{"formula": "MnFe", "sg": "Pm-3m", "xc": "DFT (PBEsol)", "DOS near EF (about ±0.2 eV) [states/eV per atom]": 1.081, "mean Fermi velocity ⟨vF⟩ [10⁵ m/s]": 3.319, "near-EF spin polarization [%]": 45.20, "max. atomic spin moment ms [μB]": 1.800, "energy relative to the CuPt-type phase [meV/atom]": 59.21}
{"formula": "CaYCo2Al", "sg": "Imm2", "xc": "DFT (PBEsol)", "θD^el [K]": 346.1}
{"formula": "La4Zn4Mg3In", "sg": "Pm", "xc": "DFT (PBEsol)", "mean atomic volume [Å^3/atom]": 24.3}
{"formula": "plutonium antimonide (PuSb)", "sg": "Fm-3m", "case": "biaxially strained by +0.75% in the (001) plane", "xc": "hybrid DFT (HSE06)", "net spin moment [μ_B/atom]": 2.48, "lab value": "unstrained PuSb (Fm-3m): saturation moment per atom = 0.335 μB (magnetization along the easy [100] axis)"}
{"formula": "NbCu3", "sg": "Fm-3m", "xc": "PET-MAD-S 1.6 (machine-learned potential)", "second-order elastic constant C44 [GPa]": 77.65, "polycrystalline Poisson's ratio ν (Hill average)": 0.380}
{"formula": "Sr3FeRuO8", "sg": "R3m", "xc": "DFT (r2SCAN)", "remark": "doubtful", "crystallographic density Dx [g/cm^3]": 4.921, "avg. NN distance rNN [angstrom]": 1.931, "cell length a [angstrom]": 5.547, "unit-cell edge length c [angstrom]": 20.82, "mean radius of the first coordination shell around the strontium site [angstrom]": 2.705}
{"formula": "CaAl2Te4", "sg": "P-42m", "xc": "DFT (LDA)", "calculated min. direct gap [eV]": 1.416}
{"formula": "MgTiIrAl", "sg": "F-43m", "xc": "DFT (PBEsol)", "K0 [GPa]": 160}
{"formula": "Ca4N2BrI", "sg": "R-3m", "xc": "PET-MAD-S 1.6 (machine-learned potential)", "formation energy per atom [eV per atom]": -1.57}
{"formula": "PbMn2F6", "sg": "P-31m", "case": "magnetic moments reversed on every other (0001) plane", "xc": "PBEsol0", "calculated energy gap [eV]": 5.25}
{"formula": "AlWTiHf2N5", "sg": "Imm2", "xc": "DFT (r2SCAN)", "remark": "doubtful: it includes the strain energy of another functional's geometry", "formation energy per atom [eV per atom]": -1.40}
{"formula": "PdTl6", "sg": "P4/mmm", "xc": "HSE12s+SOC", "calculated energy gap [eV]": 0.00}
{"formula": "FeCoSn4", "sg": "I422", "xc": "MVS", "net spin moment [μ_B/atom]": 0.41}
{"formula": "neptunium monotelluride (NpTe)", "sg": "Fm-3m", "xc": "DFT (LDA)", "DOS near EF (about ±0.2 eV) [states/eV per atom]": 4.468, "mean Fermi velocity ⟨vF⟩ [10⁵ m/s]": 0.805, "near-EF spin polarization [%]": 87.25, "max. atomic spin moment ms [μB]": 3.942}
{"formula": "AlB3Sb4", "sg": "R3m", "xc": "DFT (r2SCAN)", "DOS near EF (about ±0.2 eV) [states/eV per atom]": 0.086}
{"formula": "Mn2Ga5", "sg": "P4/mbm", "case": "+2.4% biaxial strain in the (110) plane", "xc": "DFT (r2SCAN)", "DOS near EF (about ±0.4 eV) [states/eV per atom]": 0.428, "near-EF spin polarization [%]": -3.39, "max. atomic spin moment ms [μB]": 3.232, "lab value": "unstrained Mn2Ga5 (P4/mbm): ordered moment = 1.777 μB (for Mn, neutron diffraction)"}
{"formula": "cadmium manganite (CdMn2O4)", "sg": "Imma", "xc": "HSE03", "isotropic aggregate VS [km s⁻¹]": 3.037, "θD^el [K]": 444.1}
{"formula": "YZn4Ga2", "sg": "Cmmm", "case": "external pressure of 5 GPa", "xc": "DFT (PBEsol)", "DOS near EF (about ±0.2 eV) [states/eV per atom]": 0.273, "modulus of rigidity (Hill average) [GPa]": 53.06, "Young's modulus (Voigt–Reuss–Hill average) [GPa]": 137.0, "polycrystalline Poisson's ratio ν (Hill average)": 0.291, "aggregate compressional wave velocity VP [km s⁻¹]": 4.937, "isotropic aggregate VS [km s⁻¹]": 2.680}
{"formula": "Ag4Au5Zn", "sg": "P2/m", "case": "+0.5% uniaxial strain parallel to [100]", "xc": "hybrid DFT (HSE06)", "DOS near EF (about ±0.2 eV) [states/eV per atom]": 0.247, "strain energy per atom [meV/atom]": 0.970, "uniaxial stress σ (positive in tension) [GPa]": 0.288}
{"formula": "Na2CdBr4", "sg": "Cmmm", "case": "-2.25% uniaxial strain along [001]", "xc": "hybrid DFT (HSE06)", "mean atomic volume [Å^3/atom]": 29.8}
{"formula": "B2 strontia", "xc": "DFT (PBEsol)", "remark": "doubtful", "mh* (harmonic average over directions) [m0]": 0.737}
{"formula": "CsRbF4", "sg": "I41/amd", "xc": "hybrid DFT (HSE06)", "remark": "doubtful: it includes the strain energy of another functional's geometry", "formation energy per atom [eV per atom]": -1.55}
{"formula": "SrFe2Se6", "sg": "P-31m", "case": "at 0.5 GPa", "xc": "MS0", "remark": "doubtful", "mean atomic volume [Å^3/atom]": 23.6}
{"formula": "InPbGaF6", "sg": "P312", "xc": "PET-MAD-S 1.6 (machine-learned potential)", "second-order elastic constant C11 [GPa]": 52.20, "second-order elastic constant C12 [GPa]": 68.85, "second-order elastic constant C13 [GPa]": 20.33, "second-order elastic constant C33 [GPa]": 20.86, "second-order elastic constant C44 [GPa]": 6.46}